Calculated properties

When LiAlBiNbO6 (space group No. 6) is calculated with MACE-MPA-0+D3(BJ) (machine-learned potential), the E_f is -2.44 eV per atom. When AuScZn2 (space group No. 225) is calculated with PBE+SOC, the density of states within about 0.2 eV of the Fermi energy is 0.306 states/eV per atom and the mean magnitude of the group velocity on the Fermi surface is 6.248 10⁵ m/s. When Ca6ZnCoTi2O12 (space group No. 155) is calculated with rigid-ion Morse (force field), the elastic constant C44 is 54.30 GPa. When ordered Ga0.75Al0.25As (space group No. 38) is calculated with DFT-PBE, the lowest ω_opt(Γ) (< 0 if imaginary) is 58.42 cm⁻¹. We ran PET-MAD-S 1.6 (machine-learned potential) on ordered Mg2Si0.5Ge0.5 (space group No. 166) ((0001) plane strained biaxially by -0.8%) (remark: without LO-TO splitting) and found that its maximum zone-center phonon frequency (no LO-TO splitting) is 302 cm⁻¹. We ran DFT-PBE on ScSbO4 (space group No. 65) (sheared by +3.6% between the [001] and [010] axes) and found that its elastic strain energy is 3.596 meV/atom and its stress in shear is 2.604 GPa. When rock-salt InN (space group Fm-3m) is calculated with DFT-r2SCAN, the cell volume per atom is 12.7 A^3/atom. Experimentally, InN (P63mc) has a volume of 15.39 Å³/atom (diffraction). When GeCoSi (space group F-43m) is calculated with DFT-PBEsol, the E_f is -0.35 eV per atom. We ran DFT-PBEsol on Sr2HfPbO6 (space group P4/mmm) and found that its theoretical band gap E_g is 0.71 eV. We ran PBE+D3(BJ) on CuBiSCl2 (space group Cmcm) and found that its a is 4.015 Å, its unit cell dimension b is 12.54 Å, its unit-cell parameter c is 8.458 Å, its ρ is 5.855 g/cc, its mean nearest-neighbour (NN) spacing is 2.554 Å and its shortest Bi nearest-neighbour distance is 2.702 Å. In the lab, CuBiSCl2 (Cmcm) shows a = 3.969, b = 12.786, c = 8.597 Å (diffraction, on the paper's own axes). We ran MACE-MPA-0 (machine-learned potential) on Ti2ZrMoGe4 (space group No. 12) and found that its cell volume per atom is 17.7 A^3/atom. When ordered Sn2.25Si0.75O4 (space group No. 21) ((001) plane strained biaxially by -1.5%) is calculated with DFT-PBEsol, the average electron effective mass is 0.45 mₑ.